| crystal | symmetry | case | functional | remark | bulk modulus [GPa] | expt. |
|---|---|---|---|---|---|---|
| BaAlGaO₃H₂ | P6̄2c, no. 190 | - | SevenNet-0 (machine-learned potential) | - | 77 | - |
| TiPd₅ intermetallic | F4̄3m, no. 216 | - | EAM (force field) | - | 163 | - |
| Zn₈S₅Se₃ | P3m1, no. 156 | - | Stillinger-Weber (force field) | - | 85 | - |
| TiNi₂Zn intermetallic | Pmmm, no. 47 | - | PET-OMat-S (machine-learned potential) | - | 150 | - |
| gamma-Si3N4 | Fd-3m | - | CHGNet 0.3.0 (machine-learned potential) | - | 245 | bulk modulus = 300 GPa (cubic spinel, isentropic, Birch-Murnaghan fit to shock data, zero-pressure density assumed, shock Hugoniot measurement) |
| wurtzite aluminum nitride | - | in the unit cell of GaN | revPBE+D3(BJ) | - | 119 | unstrained AlN (wurtzite, P63mc): bulk modulus = 209 GPa (ultrasonics) |
| Fe₄CoPtNi₂ intermetallic | P4/mmm, no. 123 | - | EAM (force field) | - | 156 | - |
| cadmium zinc sulfide CdZnS₂ | P3m1, no. 156 | - | MACE-MPA-0 (machine-learned potential) | - | 57 | - |
| Pb₂ZrTiO₆ (PZT 50/50) | Pmm2, no. 25 | - | rVV10+U | - | 105 | PbZr0.5Ti0.5O3 (alloy): bulk modulus = 76 GPa (ceramic, sample possibly porous) |
| ScPd₂In intermetallic | Fm3̄m, no. 225 | in the unit cell of ScAg₂In | PET-OMat-S (machine-learned potential) | - | 74 | - |
| MgCdGa4O8 | F-43m | - | SevenNet-0+D3(BJ) (machine-learned potential) | - | 170 | - |
| PbBi intermetallic | P4/mmm, no. 123 | in the unit cell of NaBi | PW91 | - | 70 | - |
| In4PAs3 | Pmm2 | - | DFT (PBEsol) | - | 58 | - |
| Nb5P6 | P63/mcm | - | PET-OMat-S (machine-learned potential) | - | 116 | - |
| LiSb | P4/mmm | - | PET-MAD-S 1.6 (machine-learned potential) | - | 41 | - |
| Fe3Co4PtPd4 | Pmm2 | - | EAM (force field) | - | 184 | - |
| alpha-tungsten(VI) oxide | P4/nmm, no. 129 | - | DFT (PBE) | - | 166 | WO3 (P21/c): bulk modulus = 27 GPa |
| Y2Ni3AsCl | R3m | - | MACE-MPA-0 (machine-learned potential) | - | 71 | - |
| wurtzite MgSe | P63mc | - | PET-OMAD-S (machine-learned potential) | - | 49 | MgSe (Fm-3m): bulk modulus = 62.8 GPa (powder, energy-dispersive X-ray diffraction under pressure) |
| half-Heusler TaFeSb | - | - | DFT (PBE) | - | 175 | - |
| magnesium cadmium beryllium sulfide MgCd₂BeS₄ | P3m1, no. 156 | - | PET-OMat-S (machine-learned potential) | - | 57 | - |
| Sn₂Pb₂Se₃Te | P4/mmm, no. 123 | - | PET-OMAD-S (machine-learned potential) | - | 50 | - |
| half-Heusler ZrPdSn | - | - | PET-MAD-S 1.6 (machine-learned potential) | - | 122 | - |
| SbSe3 | P4/mmm | - | PET-OMAD-S (machine-learned potential) | - | 75 | - |
| tin platinum sulfide SnPtS₄ | P3̄m1, no. 164 | - | PET-OMAD-S+D3(BJ) (machine-learned potential) | doubtful: it relaxed to a cell whose proportions differ from the given one's by over 8% | 61 | - |
| PtS₂ (platinum disulfide) | Pa3̄, no. 205 | - | rVV10 | - | 125 | - |
| GaAlPSb | Pmm2 | - | PET-MAD-S 1.6 (machine-learned potential) | - | 63 | - |
| V₂STe₂ | P3m1, no. 156 | - | MACE-MPA-0 (machine-learned potential) | - | 52 | - |
| L12 TiPt₃ | Pm3̄m, no. 221 | - | DFT (PBEsol) | - | 268 | - |
| Sn₂Si₅Ge₇ | Imm2, no. 44 | Imm2 ordering, 29% unlike pairs | DFT (PBEsol) | - | 70 | - |
| delafossite AgTaN₂ | R3̄m, no. 166 | - | MACE-MPA-0+D3(BJ) (machine-learned potential) | - | 175 | - |
| sulvanite-type Cu3TaS4 | P-43m | on the lattice of Cu3TaSe4 | r²SCAN+rVV10 | - | 30 | - |